First-principles data

Within optPBE-vdW, PdSe2 (Pbca) (-1% uniaxial strain along [100]) is found to have a volume per atom of 21 Å³ per atom. As measured, unstrained PdSe2 (Pbca) has a volume of 21.20 Å³/atom (diffraction).

LaLuV2O8 (I-4m2) (+0.5% biaxial strain in the (001) plane) was studied in DFT-r2SCAN, where its volume per atom equals 14 Å³ per atom.

IrSn2 (P42/mnm) was studied in DFT-PBEsol, where its formation energy equals -0.2 eV per atom.

CrTiAs2 (P-3m1) (on the lattice of CrHfAs2) was studied in DFT-HSE06, where its DOS within ~0.4 eV of EF equals 0.456 states/eV per atom and its largest local magnetic moment (spin contribution) equals 3.559 μ_B.

Within DFT-r2SCAN, Bi2AsSe2 (C2/m) is found to have an ω_max(Γ) of the simulation cell of 248.8 cm^-1.

Within DFT-HSE06, WMoIrAl (F-43m) is found to have a Voigt-Reuss-Hill Poisson ratio ν_VRH of 0.288, a longitudinal wave speed cL in a polycrystal of 5.755 km s⁻¹, a speed of sound (shear waves, polycrystal) of 3.140 km s⁻¹ and an elastic-constant Debye temperature TD of 425.6 K.

Nb2N2SO (P-1) was studied in DFT-PBEsol (remark: doubtful: the gap is so narrow that the bands may be crossed or inverted), where its calculated band gap equals 0.0 eV.

MoNi5 (Cmmm) (at 2 GPa) was studied in DFT-PBEsol, where its DOS within ~0.2 eV of EF equals 0.902 states/eV per atom.

Mn2CuSi (P4/mmm) was studied in PBEsol+SOC, where its DOS within ~0.2 eV of EF equals 0.548 states/eV per atom, its largest local magnetic moment (spin contribution) equals 2.374 μ_B and its max. abs. orbital moment on a single atom equals 0.013 μ_B.

Hf2TaSn (Cmcm) was studied in MACE-MPA-0 (machine-learned potential), where its volume per atom equals 20 Å³ per atom.

Within DFT-r2SCAN, K2MgGeO4 (I-4) (remark: without LO-TO splitting) is found to have a highest-frequency Γ mode without LO–TO splitting of 792 cm^-1.

Ga7NP6 (R3m) was studied in TASK, where its calculated Eg^dir equals 0.424 eV.

Within PET-OMat-S+D3(BJ) (machine-learned potential), Ca2CdI6 (P-31m) is found to have a volume per atom of 38 Å³ per atom.

LaCo3Pd2 (Cmmm) (-3% uniaxial strain along [010]) was studied in DFT-HSE06 (remark: doubtful: the cells may be in different spin or electronic states, so their differences needn't come from the stated change), where its lowest optical phonon frequency at Γ (imaginary shown as negative) equals -205.7 cm^-1.

HfSi (Cmcm) was studied in DFT-PBEsol, where its formation energy equals -0.9 eV per atom. Experimentally, HfSi (Pnma) has a formation enthalpy of -142 kJ/mol (298 K).

Ta2SiC (R-3m) (on the lattice of Ta2GaC) was studied in DFT-PBEsol, where its DOS within ~0.2 eV of EF equals 0.654 states/eV per atom, its Fermi-surface average of vF equals 5.101 10⁵ m/s, its free-carrier plasma energy averaged over all directions equals 6.326 eV, its intraband plasma frequency ωp (E ∥ ab) equals 6.377 eV, its ħω_p,c equals 6.223 eV and its (ρλ)_avg over directions equals 7.557 10⁻¹⁶ Ω m².

theta-Al2O3 (+2% biaxial strain in the (001) plane) was studied in DFT-PBEsol, where its strain-induced change in total energy equals 9.085 meV/atom and its avg. in-plane stress (+ = tension) equals 7.637 GPa.

Sc3NiZn2 (P4/mmm) was studied in PET-OMat-S (machine-learned potential), where its volume per atom equals 18 Å³ per atom.

Mg2LaAs2 (P-3m1) was studied in DFT-HSE06, where its incompressibility equals 66 GPa.

Within optB88-vdW, ordered Hf0.25Ti0.25Zr0.5S1.5Se0.5 (Cm) (remark: doubtful) is found to have an average electron effective mass of 0.58 mₑ.

Os2O5 (C2/m) was studied in PET-OMat-S (machine-learned potential) (remark: without LO-TO splitting), where its highest-frequency Γ mode without LO–TO splitting equals 848 cm^-1.

NiAu3 (I4/mmm) was studied in DFT (LDA), where its volume per atom equals 15 Å³ per atom.

RbMgTlF4 (I4mm) (+2.4% biaxial strain in the (001) plane) was studied in r²SCAN+D4, where its strain-induced change in total energy equals 5.710 meV/atom and its avg. in-plane stress (+ = tension) equals 2.241 GPa.

Cu2CaGeS4 (I-42m) was studied in DFT-r2SCAN, where its calculated band gap equals 1.6 eV.